DFT results

Q: What does HSE06 hybrid DFT give for a film with its surfaces parallel to the (110) planes of Pb3S2I2 (about 12 Å thick (on the ordered crystal's own axes), with Sn for the outermost Pb)?
A: The calculated smallest direct gap is 2.574 eV.

Task: estimate the MS1 result for Hf_In× in InHf4MgN2 in P-6m2, No. 187 (32-atom cell, from the pure elements) (remark: doubtful: it includes the strain energy of another functional's geometry).
Answer: defect formation energy 0.83 eV

Task: estimate the r2SCAN meta-GGA result for the (100) facet of Co3Fe2Mn2 in Imm2, No. 44 (6.1 Å film).
Answer: net moment 2.56 μB per atom

Q: What does DFT (PBEsol) give for the (010) surface of YAu6Al in C2/m (4.3 Å film)?
A: The work function is 4.72 eV.

Task: estimate the HSE06 hybrid DFT result for the (11-20) facet of GaMo2C in R3m, No. 160 (6.0 Å film).
Answer: calculated band gap 0.00 eV
Experiment gives bulk GaMo2C (P63/mmc) a band gap of 0 eV (a metal, no gap).

Q: What does DFT-LDA give for the (100) surface of Ti4InGa in C2/m (13.5 Å film) (remark: doubtful: it includes the strain energy of another functional's geometry)?
A: The surface energy is 2.62 J/m².

Task: estimate the r2SCAN meta-GGA result for the (010) facet of Sn2Au2PdSb2 in C2/m, No. 12 (10.6 Å film).
Answer: surface energy 0.72 J/m²

Q: What does mTASK give for the (001) surface of Mg5Pt2 in C2/c (11.2 Å film)?
A: The work function is 3.45 eV.

Task: estimate the r²SCAN+SOC result for Zn_Al (10-fold site) in Al8V4Sc in I4/mmm, No. 139 (1 in 16).
Answer: density of states within about 0.4 eV of the Fermi level 0.644 states/eV per atom

Task: estimate the TASK result for Cu_Pd in PdPbF4 in I4/mcm, No. 140 (1 in 4).
Answer: net spin moment of the cell 1 μB and largest spin moment on one atom 0.750 μB

Q: What does HISS give for the (110) facet of Ni4Fe3Mn3 in P4/mmm, No. 123 (3.5 Å film) (remark: doubtful)?
A: The work function is 4.08 eV.

Task: estimate the r2SCAN meta-GGA result for a film with its surfaces parallel to the (001) planes of CdCa2O3 (about 10 Å thick ({110} on the underlying cubic axes), with Mg for the outermost Ca).
Answer: electron affinity 3.12 eV

Q: What does rev-vdW-DF2 give for Cl_S (next to 2 Pt and 1 Zr) in Pt3ZrS3Se5 in Pm, No. 6 (1 in 6)?
A: The substitution energy is 0.05 eV.

Q: What does mBEEF give for PtRaBr2Cl4 in C2, No. 5?
A: The hole mass (harmonic mean over directions) is 2.349 m_e and the energy of mixing from RaPtCl6 and RaPtBr6 in the R-3m structure is 5.829 meV/atom.

Q: What does r²SCAN+rVV10 give for O_i× in Ni2PdCo in I-4m2, No. 119 (32-atom cell) (remark: doubtful)?
A: The net spin moment of the cell is 30.43 μB.

Task: estimate the SevenNet-l3i5 (machine-learned potential) result for AgPdF4 in P21/c, No. 14 (remark: without LO-TO splitting).
Answer: top optical phonon 439 cm⁻¹

Task: estimate the PET-OMat-S+D3(BJ) (machine-learned potential) result for ScNa2SbSe4 in P2/m, No. 10.
Answer: energy of formation -1.15 eV per atom

Task: estimate the r2SCAN meta-GGA result for LiAgBi2ZrO4Se2 in I-4m2.
Answer: volume 16.1 Å³ per atom

Task: estimate the HSE06 hybrid DFT result for Sn4MgTe5 in R-3m, No. 166.
Answer: calculated band gap 0.27 eV

Q: What does HSE06 hybrid DFT give for V_Y× (next to 1 Bi, 2 P and 3 Te) in BiY6P2Te3 in P-1, No. 2 (36-atom cell) (remark: doubtful: the average over energy may be far from the value at the Fermi level itself, and can even change the other way)?
A: The density of states within about 0.4 eV of the Fermi level is 0.278 states/eV per atom.

Q: What does HSE06 hybrid DFT give for W_Zr in Ta2ZrSi2 in P4/mbm, No. 127 (1 in 6) (remark: doubtful: it includes the strain energy of another functional's geometry)?
A: The substitution energy is 1.86 eV.

Task: estimate the HSE06 hybrid DFT result for Ge_In in orthorhombic perovskite lanthanum indate (1 in 8).
Answer: calculated widest gap near the Fermi level 3.919 eV and calculated gap between filled and empty levels 0.000 eV

Task: estimate the r2SCAN meta-GGA result for V_C× in Nb2Ti3CN4 in I4mm, No. 107 (50-atom cell).
Answer: mean outward shift of the defect site's first shell of neighbours 0.051 Å and largest shift of a host atom 0.106 Å

Q: What does LDA+U give for Au_Al in alumina in Pbcn, No. 60 (1 in 16)?
A: The net spin moment of the cell is 1.999 μB and the largest spin moment on one atom is 0.856 μB.

Q: What does DFT (PBEsol) give for Ga2Mg2Ca2Sr in R-3m, No. 166?
A: The lowest optical phonon at the zone centre (negative if imaginary) is 72.98 cm⁻¹.

Q: What does PBEsol+DMFT give for the (100) surface of TiGeO4 in I-4m2 (5.6 Å film)?
A: The largest lasting moment of a d shell in the paramagnet is 0.000 μB and the largest instantaneous moment of a d shell is 1.168 μB.

Q: What does DFT (PBEsol) give for La2AgAuGa4 in Amm2?
A: The energy of formation is -0.62 eV per atom.

Task: estimate the OFR2 result for Be substituting for Si in Y5Si3 in P63/mcm (1 in 18) (remark: doubtful: it includes the strain energy of another functional's geometry).
Answer: substitution energy 2.46 eV

Q: What does HSE06 hybrid DFT give for As substituting for S (site 2 of 2) in Sc3InS6 in R3 (1 in 24)?
A: The calculated widest gap near the Fermi level is 1.321 eV, the calculated gap between filled and empty levels is 1.321 eV, the net spin moment of the cell is 1 μB and the largest spin moment on one atom is 0.455 μB.

Q: What does PET-MAD-S 1.6 (machine-learned potential) give for Ru_Nb× (next to 4 Nb and 4 Ru) in RuNb3 in P4/mmm, No. 123 (32-atom cell, Ru-rich)?
A: The defect formation energy is 0.23 eV.

Task: estimate the r²SCAN+SOC result for the (010) surface of Au6Ag2In in C2/m (8.3 Å film).
Answer: calculated band gap 0.00 eV

Task: estimate the r2SCAN meta-GGA result for SnAgPd2 in P4/mmm, No. 123 (remark: doubtful: it relaxed to a cell whose proportions differ from the given one's by over 8%).
Answer: density of states within about 0.4 eV of the Fermi level 0.426 states/eV per atom